Simulation summary

Within PET-MAD-S 1.6 (machine-learned potential), Ge₃Si₇ in Imm2 (+0.8% biaxial strain in the (001) plane) is found to have a mean atomic volume of 21 Å³ per atom.

TaMoCo4 in F-43m was studied in LDA (VWN), where its density of electronic states g(E) within roughly 0.2 eV on either side of the Fermi level equals 1.718 states/eV per atom.

D023 ZrAl₃ (+4.5% biaxial strain in the (001) plane) was studied in EAM (force field) (remark: doubtful: it relaxed to a cell whose proportions differ from the given one's by over 8%), where its energy difference ΔE with respect to the unstrained lattice equals 1.061 meV atom⁻¹ and its average in-plane normal stress (+ tensile, − compressive) equals 0.062 GPa.

WVSe₂Te₂ in P6̄m2 (on the lattice of WMoSe2Te2) was studied in LDA, where its density of electronic states g(E) within roughly 0.2 eV on either side of the Fermi level equals 0.426 states/eV per atom, its spin polarization ratio near the Fermi energy equals -12.24 % and its largest on-site spin moment equals 0.689 Bohr magnetons.

Within PET-OMat-S+D3(BJ) (machine-learned potential), wurtzite InN in P63mc (-1.5% biaxial strain in the (0001) plane) is found to have an energy difference ΔE with respect to the unstrained lattice of 5.399 meV atom⁻¹ and an average in-plane normal stress (+ tensile, − compressive) of -3.739 GPa.

Within PW91, Sn₃Ge in P4̄m2 (-2.4% biaxial strain in the (001) plane) is found to have a mean atomic volume of 33 Å³ per atom.

Cr₃Se₄ in C2/m (no spin) was studied in PBEsol, where its mean atomic volume equals 15 Å³ per atom.

cubic perovskite CsCaF3 in Pm-3m (+3% biaxial strain in the (001) plane, other dimensions held) was studied in LDA, where its theoretical bandgap energy equals 6.2 eV.

MgZn3Se4 in R-3m was studied in PBE, where its volumetric mass density equals 5.637 g/cm3, its mean nearest-neighbour distance equals 2.693 Å, its lattice parameter a equals 3.821 Å, its c lattice constant equals 37.49 Å and its average nearest-neighbor distance at the 6-coordinate Se site equals 2.703 Å.

When unstrained BaTiO3 (P4mm) is measured, the band gap is 3.55 eV (polycrystal, optical band gap). rhombohedral BaTiO₃ (+1.2% biaxial strain in the (0001) plane) was studied in r2SCANh, where its theoretical bandgap energy equals 3.8 eV.

Within PET-MAD-S 1.6 (machine-learned potential), InGaAl2Se6 in R3 (+2% uniaxial strain along [11-20]) is found to have an energy difference ΔE with respect to the unstrained lattice of 2.333 meV atom⁻¹ and a longitudinal stress in uniaxial tension (+) or compression (−) of 1.700 GPa.

Within MS2, NaGe in Fd3̄m (remark: doubtful) is found to have a density of electronic states g(E) within roughly 0.2 eV on either side of the Fermi level of 0.351 states/eV per atom.

Within PBE+D3(BJ), CuC₂N₂S₂ in P1̄ (-1% biaxial strain in the (010) plane) is found to have a density of electronic states g(E) within roughly 0.2 eV on either side of the Fermi level of 0.247 states/eV per atom, an energy difference ΔE with respect to the unstrained lattice of 0.376 meV atom⁻¹ and an average in-plane normal stress (+ tensile, − compressive) of -0.246 GPa.

Within PBE+U, KNaCrF₆ in P6₃mc is found to have a magnetic moment of 0.2 μB/atom.

Within PBEsol, InSbOF₅ in C2/m (+4.5% shear strain between [001] and [010]) is found to have a mean nearest-neighbour distance of 1.982 Å, a minimum first-shell coordination distance d_min of F of 1.905 Å and a largest F–ligand distance in the first coordination shell of 2.210 Å.

Within PBEsol, hcp Ir (+2% biaxial strain in the (0001) plane) (remark: without LO-TO splitting) is found to have a highest Γ-point phonon frequency of 205 cm⁻¹.